Calculated properties

According to r2SCAN+rVV10, As1 Cu1 Te2 (Pnma, orthorhombic) has a calculated electronic band gap of 0.28 eV. At the HSE06 level, Nd1 O4 Sm1 (Cm, monoclinic) (remark: 4f levels left out) shows a calculated electronic band gap of 5.33 eV. At the HSE06 level, O14 P4 Tl1 V2 (P-1, triclinic) shows a calculated electronic band gap of 1.60 eV. At the r2SCAN level, N3 Sr3 V1 (Cmcm, orthorhombic) shows a calculated electronic band gap of 1.06 eV. According to GW (G0W0@r2SCAN), Mg3 Ni1 O4 (Pm-3m, cubic) has a calculated electronic band gap of 4.51 eV. At the HSE06 level, K2 Os1 P2 Ru1 (P-4m2, tetragonal) shows a calculated electronic band gap of 0.00 eV. According to HSE06, LiHoSe2 (R-3m) (remark: 4f levels left out) has a calculated electronic band gap of 2.38 eV. According to HSE06, Fe1 Rh2 Si1 (I4/mmm, tetragonal) has a calculated electronic band gap of 0.00 eV. At the HSE06 level, As2 Hf1 Te2 Zr1 (Imm2, orthorhombic) shows a calculated electronic band gap of 0.00 eV. At the r2SCAN level, Cu1 O1 Sc3 (Pm-3m, cubic) shows a calculated electronic band gap of 0.00 eV. According to HSE06, Ca1 Ge1 P2 (I-42d, tetragonal) has a calculated electronic band gap of 1.51 eV. According to r2SCAN, N2 Ni1 Sc2 (I4/mmm, tetragonal) has a calculated electronic band gap of 0.00 eV. At the r2SCAN level, Co1 La6 Rh1 (R-3, rhombohedral) shows a calculated electronic band gap of 0.00 eV. According to r2SCAN, Ag2 Ba1 F8 Si1 (P2/m, monoclinic) has a calculated electronic band gap of 2.70 eV. At the GW (G0W0@r2SCAN) level, r-boron monosulfide shows a calculated electronic band gap of 3.46 eV. Experimentally, BS (R-3m) has a band gap of 3.1 eV (rhombohedral layered r-BS, powder, 300 K, UV-visible absorption spectroscopy). At the r2SCAN level, V2NiRu (P4/mmm) shows a calculated electronic band gap of 0.00 eV.